Volume, by material and method

ScPtSn (P-62c): calculated: PBEsol 19.04 Å³/atom; r2SCAN 19.45 Å³/atom; PBE 19.82 Å³/atom | experiment: 19.13 Å³/atom (diffraction)
InF3 (R-3c): calculated: HSE06 16.41 Å³/atom; r2SCAN 14.77 Å³/atom; LDA 13.49 Å³/atom | experiment: 15.19 Å³/atom (diffraction)
Na6MnTe4 (P63mc): calculated: r2SCAN 30.56 Å³/atom; r2SCAN+rVV10 29.99 Å³/atom | experiment: 31.36 Å³/atom (diffraction)
UPt2Si2 (P4/nmm): calculated: r2SCAN 17.52 Å³/atom; PBE 17.56 Å³/atom; PBEsol 16.86 Å³/atom | experiment: 17.07 Å³/atom (diffraction)